DFT results

1. ordered Mg0.2Zn0.8O (I4/mmm), +1.5% biaxial strain parallel to (100): optB88-vdW calculated smallest direct gap 2.307 eV; vs expt.: Mg0.2Zn0.8O (alloy, Fm-3m): smallest direct gap = 4.73 eV (film, abstract says band gap)
2. Mg2BeZn3Te6 (P3m1): GGA-PBEsol calculated smallest direct gap 1.470 eV
3. Al3B2As5 (Imm2), -1.5% biaxial strain parallel to (100): GGA-PBEsol calculated smallest direct gap 0.634 eV
4. Ba2SrPbSe4 (P2/m): HSE calculated smallest direct gap 2.950 eV
5. Na2LaO6I (R-3), +2% biaxial strain parallel to (11-20): DD-PBE0 calculated smallest direct gap 5.733 eV
6. In3Ga2P2Sb3 (C2): HISS calculated smallest direct gap 1.299 eV, harmonic mean of the directional hole effective masses 0.147 m_e
7. calcium ferrate(VI) (I-4), lattice parameters set to CaRuO4 values: MS-PBEl calculated smallest direct gap 1.454 eV
8. germanium monohydride (R-3m): HSE06+D3 (remark: doubtful: it relaxed to a cell whose proportions differ from the given one's by over 8%) calculated smallest direct gap 1.808 eV
9. SnGeSTe (R3m), +1.6% biaxial strain parallel to (0001): evGW0@r2SCAN (remark: doubtful: the gap is so narrow that the bands may be crossed or inverted) calculated smallest direct gap 0.065 eV
10. Ba2Lu2O5 (P4/mmm): PBEsol+D3(BJ) calculated smallest direct gap 2.019 eV
11. ordered Sn0.5Ge0.5O2 (I-4m2): r2SCAN0 calculated smallest direct gap 4.942 eV
12. Mg3Cd3Zn2O8 (P4mm): M05-2X calculated smallest direct gap 6.527 eV